Formation energy: calculated and measured

### UO2(O2)·2H2O (Pnma)
| source | value | notes |
|---|---|---|
| r2SCAN+rVV10 | -1.728 eV/atom | calculated |
| expt. | -436 kcal/mol for UO4(H2O)2, or -1.72 eV/atom | formation enthalpy, orthorhombic |
| expt. | -1784 kJ/mol for UO4(H2O)2, or -1.6809 eV/atom | formation enthalpy, 298.15 K, calorimetry and vapour pressure |

### beta′-AgZn
| source | value | notes |
|---|---|---|
| r2SCAN | -0.032 eV/atom | calculated |
| LDA | -0.066 eV/atom | calculated |
| PBEsol | -0.06 eV/atom | calculated |
| expt. | -13 kJ/mol, or -0.068 eV/atom | formation enthalpy |
| expt. | -6.27 kJ/mol, or -0.0325 eV/atom | formation enthalpy, β-brass (B2), 298 K |

### K2FeO4 (Pnma)
| source | value | notes |
|---|---|---|
| r2SCAN | -1.563 eV/atom | calculated |
| HSE06 | -1.257 eV/atom | calculated |
| r2SCAN+U | -1.404 eV/atom | calculated |
| expt. | -1027 kJ/mol, or -1.521 eV/atom | formation enthalpy |

### Mn3Si (Fm-3m)
| source | value | notes |
|---|---|---|
| HSE06 | -0.028 eV/atom | calculated |
| r2SCAN | -0.203 eV/atom | calculated |
| PBEsol | -0.33 eV/atom | calculated |
| expt. | -136.8 kJ/mol, or -0.35451 eV/atom | formation enthalpy |
| expt. | -114 kJ/mol, or -0.295 eV/atom | formation enthalpy, 298 K |
| expt. | -103 kJ/mol, or -0.268 eV/atom | formation enthalpy, 298 K |
| expt. | -137 kJ/mol, or -0.356 eV/atom | formation enthalpy, 298 K |

### α-MgH2 (P42/mnm)
| source | value | notes |
|---|---|---|
| PBE | -0.182 eV/atom | calculated |
| PBE0 | -0.232 eV/atom | calculated |
| PBEsol | -0.207 eV/atom | calculated |
| expt. | -75.3 kJ/mol, or -0.26 eV/atom | formation enthalpy, rutile |

### CsCl-type HfCo
| source | value | notes |
|---|---|---|
| PBE | -0.383 eV/atom | calculated |
| LDA | -0.419 eV/atom | calculated |
| PBEsol | -0.391 eV/atom | calculated |
| expt. | -85.6 kJ/mol, or -0.4436 eV/atom | formation enthalpy, 298 K, direct synthesis calorimetry |
| expt. | -95 kJ/mol, or -0.4923 eV/atom | formation enthalpy, experimental value quoted from Guo and Kleppa |
| expt. | -85.7 kJ/mol, or -0.444 eV per atom | formation enthalpy, by direct synthesis calorimetry |

### β-H2CoO2
| source | value | notes |
|---|---|---|
| r2SCAN | -1.054 eV/atom | calculated |
| HSE06 | -1.225 eV/atom | calculated |
| rev-vdW-DF2 | -0.86 eV/atom | calculated |
| expt. | -539.7 kJ/mol, or -1.119 eV/atom | formation enthalpy, 298 K, pink form |

### B1 BaSe
| source | value | notes |
|---|---|---|
| r2SCAN | -2.389 eV/atom | calculated |
| PBE | -2.082 eV/atom | calculated |
| PBEsol | -2.072 eV/atom | calculated |
| expt. | -89 kcal/mol, or -1.93 eV/atom | formation enthalpy, 298.15 K |
| expt. | -378.7 kJ/mol, or -1.962 eV/atom | formation enthalpy, single crystal, 298.15 K, re-evaluated early data, solution calorimetry |
| expt. | -364 kJ/mol, or -1.89 eV/atom | formation enthalpy, cubic |

### Cr3P (I-4)
| source | value | notes |
|---|---|---|
| r2SCAN | -0.255 eV/atom | calculated |
| PBEsol | -0.41 eV/atom | calculated |
| expt. | -184.2 kJ/mol, or -0.4774 eV/atom | formation enthalpy, powder, 298.15 K, Knudsen effusion and DSC |
| expt. | -184 kJ/mol, or -0.477 eV per atom | formation enthalpy, give or take 0.017, at 298 K, from vapour pressures by Knudsen effusion |

### NiAs-type NiBi (P63/mmc)
| source | value | notes |
|---|---|---|
| PBE | -0.018 eV/atom | calculated |
| PBEsol | -0.051 eV/atom | calculated |
| r2SCAN | 0.024 eV/atom | calculated |
| expt. | -1.85 kcal/mol, or -0.0401 eV/atom | formation enthalpy, 298 K |
| expt. | -7.8 kJ/mol, or -0.0404 eV/atom | formation enthalpy |
| expt. | -7.7 kJ/mol, or -0.0399 eV/atom | formation enthalpy, hexagonal, 298 K |

### LiBF4 (P3121)
| source | value | notes |
|---|---|---|
| r2SCAN | -3.172 eV/atom | calculated |
| PBE | -2.974 eV/atom | calculated |
| expt. | -1838.4 kJ/mol, or -3.1756 eV/atom | formation enthalpy, 298 K |
| expt. | -1843 kJ/mol, or -3.184 eV/atom | formation enthalpy, 298.15 K, National Bureau of Standards critical evaluation of thermochemical measurements |

### gamma-CuTi-type TiAg
| source | value | notes |
|---|---|---|
| PBEsol | -0.082 eV/atom | calculated |
| PBE | -0.074 eV/atom | calculated |
| HSE06 | -0.041 eV/atom | calculated |
| expt. | -3.199 kJ/mol, or -0.01658 eV/atom | formation enthalpy, powder, direct synthesis calorimetry |

### TeO2 (P43212)
| source | value | notes |
|---|---|---|
| PBE | -0.771 eV/atom | calculated |
| PBEsol | -1.119 eV/atom | calculated |
| SevenNet-l3i5 (machine-learned potential) | -1.022 eV/atom | calculated |
| expt. | -77.3 kcal/mol, or -1.12 eV/atom | formation enthalpy, 298 K |
| expt. | -321.9 kJ/mol, or -1.112 eV/atom | formation enthalpy, selected average of published calorimetric and EMF values |
| expt. | -77.1 kcal/mol, or -1.11 eV/atom | formation enthalpy, 298 K |

### KNO3 phase IV
| source | value | notes |
|---|---|---|
| r2SCAN | -1.057 eV/atom | calculated |
| r2SCAN+rVV10 | -1.11 eV/atom | calculated |
| expt. | -117.76 kcal/mol, or -1.0213 eV/atom | formation enthalpy, niter, 298 K |
| expt. | -492.5 kJ/mol, or -1.021 eV/atom | formation enthalpy, 298 K |
| expt. | -494.5 kJ/mol, or -1.025 eV/atom | formation enthalpy, 298.15 K, National Bureau of Standards evaluation of thermochemical measurements |

### CdI2-type FeBr2
| source | value | notes |
|---|---|---|
| vdW-DF | -0.814 eV/atom | calculated |
| PBE | -0.433 eV/atom | calculated |
| rev-vdW-DF2 | -0.637 eV/atom | calculated |
| expt. | -248.9 kJ/mol, or -0.8599 eV/atom | formation enthalpy, 298.15 K, solution calorimetry |
| expt. | -249.8 kJ/mol, or -0.863 eV/atom | formation enthalpy, 298 K |
| expt. | -245.7 kJ/mol, or -0.8488 eV/atom | formation enthalpy, 298.15 K, critical evaluation of calorimetric measurements |

### ScI3 (R-3)
| source | value | notes |
|---|---|---|
| r2SCAN+D4 | -1.448 eV/atom | calculated |
| MACE-MPA-0+D3(BJ) (machine-learned potential) | -1.624 eV/atom | calculated |
| vdW-DF-cx | -1.272 eV/atom | calculated |
| expt. | -531.7 kJ/mol, or -1.378 eV/atom | formation enthalpy, 298 K |
| expt. | -552 kJ/mol, or -1.43 eV/atom | formation enthalpy, FeCl3 type, 298 K |